DFT results

compound; space group; case; method; remark; result; expt.
ordered Mg0.5Zn0.5Se0.75Te0.25; C2; -; HSE06; -; "calculated minimum direct energy gap 2.727 eV; hole eff. mass (directional harmonic avg.) 0.390 m_0"; -
RbNaBr2; R-3m; -; PET-OMat-S (machine-learned potential); -; bulk modulus B0 15 GPa; -
PtCuGa; P6_3/mmc; -; MACE-MPA-0 (machine-learned potential); -; "Hill-averaged shear modulus GH 41.83 GPa; VRH Young's modulus 116.0 GPa; elastic stiffness coefficient c11 247.1 GPa; elastic stiffness coefficient c12 159.2 GPa; elastic stiffness coefficient c13 94.84 GPa; elastic stiffness coefficient c33 339.6 GPa"; -
Sn2GePb5; Pm; -; LDA; -; density of states within about 0.2 eV of the Fermi energy 0.223 states/eV per atom; -
PtSeTe; P-3m1; -; r2SCAN+D3(BJ); without LO-TO splitting; ω_max(Γ) 209 cm^-1; -
Sr3ZnAl3Si2; P-62m; -; MACE-MPA-0 (machine-learned potential); without LO-TO splitting; ω_max(Γ) 237 cm^-1; -
BaCu2As2; P4/nmm; -; HSE06; without LO-TO splitting; ω_max(Γ) 178 cm^-1; -
Cu2Al3; P-3m1; -; PBEsol+D3(BJ); -; calculated energy band gap 0.0 eV; -
Ti2ZnN; P6_3/mmc; uniaxial strain ∥ [1-100]: -2.4%; MACE-MPA-0 (machine-learned potential); -; "E(ε) − E(0) 5.042 meV/atom; uniaxial stress (tension positive) -4.943 GPa"; -
LaScO3; P6_3/mmc; -; r2SCANh; -; cell volume per atom 15 Å3/atom; LaScO3 (Pnma): volume 13.31 Å³/atom (diffraction)
Hf2TiNbGe2; P-4m2; -; r²SCAN; -; cell volume per atom 18 Å3/atom; -
Sc2BiSe; R-3m; -; r²SCAN; -; lowest zone-center optical phonon frequency (negative if imaginary) 119.4 cm^-1; -
Mo2Se3Te; P-6m2; -; TPSSh; -; calculated energy band gap 0.9 eV; Mo2Se3Te (alloy, P63/mmc): optical gap 1.42 eV (1 layer, photoluminescence peak)
rhombohedral InSe; -; [1-100]–[0001] shear strain: +3%; HSE06+D3; -; lowest zone-center optical phonon frequency (negative if imaginary) 39.39 cm^-1; -
LaCoH6; R-3m; biaxial ε∥ = -1.5%, (0001) plane; PBEsol; -; "E(ε) − E(0) 2.231 meV/atom; average in-plane normal stress (+ tensile, − compressive) -2.782 GPa"; -
HfNb2Si2C5; R3m; -; PBEsol+DMFT; -; "largest long-lived d-shell local moment in the paramagnetic state 0.104 μB; maximum short-time (τ = 0) d-shell moment 1.619 μB; mass enhancement m*/m 1.050"; -
Sn2TaSe4Te2; C2/m; -; HSE06+D3(BJ); -; cell volume per atom 26 Å3/atom; -
VRhSb; F-43m; -; HSE06; -; calculated energy band gap 0.0 eV; -
LiSr2LaSe4; P2/m; -; HISS; -; "transverse wave speed cT in a polycrystalline solid 2.430 km s⁻¹; Debye characteristic temperature from elastic data 262.7 K"; -
NiAl3; C2/m; -; HSE06; doubtful: it relaxed to a cell whose proportions differ from the given one's by over 8%; cell volume per atom 14 Å3/atom; -
NiAu2AgIn; P3m1; -; r²SCAN; -; density of states within about 0.2 eV of the Fermi energy 0.475 states/eV per atom; -
CsAgF2; R-3m; -; r²SCAN; -; cell volume per atom 30 Å3/atom; -
VW2CN2; C2; -; PBEsol; -; heat of formation -0.7 eV per atom; -
CaCuTeF; P4/nmm; +1.5% (001) biaxial strain, out-of-plane dimension fixed; r²SCAN; -; lowest zone-center optical phonon frequency (negative if imaginary) 20.91 cm^-1; -
NbWSe2Te2; P3m1; -; PBEsol+DMFT; -; "largest long-lived d-shell local moment in the paramagnetic state 0.285 μB; maximum short-time (τ = 0) d-shell moment 1.736 μB; mass enhancement m*/m 1.172"; -
TiIrRhIn; I-4m2; -; r2SCAN+SOC; -; heat of formation -0.7 eV per atom; -
SnPbTe2; P4/mmm; -; r2SCAN+rVV10; doubtful: it includes the strain energy of another functional's geometry; mixing energy relative to PbTe and SnTe in the Fm-3m structure 7.715 meV/atom; -
SrCaPt2Ga; Imm2; -; r2SCAN+SOC; -; density of states within about 0.2 eV of the Fermi energy 0.360 states/eV per atom; -
BaSrZnSeO6; F-43m; -; PBEsol+D3(BJ); -; cell volume per atom 12 Å3/atom; -
La2Ni2GaAs; P-6m2; -; r²SCAN; -; product of resistivity and electron mean free path along the c direction 25.41 10⁻¹⁶ Ω m²; -
ZnSe; P3m1; -; CHGNet 0.3.0+D3(BJ) (machine-learned potential); -; cell volume per atom 23 Å3/atom; ZnSe (F-43m): volume 22.55 Å³/atom (diffraction)
GaSb; -; biaxial ε∥ = +1.2%, (111) plane; sX-LDA; -; calculated minimum direct energy gap 0.202 eV; unstrained GaSb (zincblende, F-43m): band gap 0.81 eV (4 K)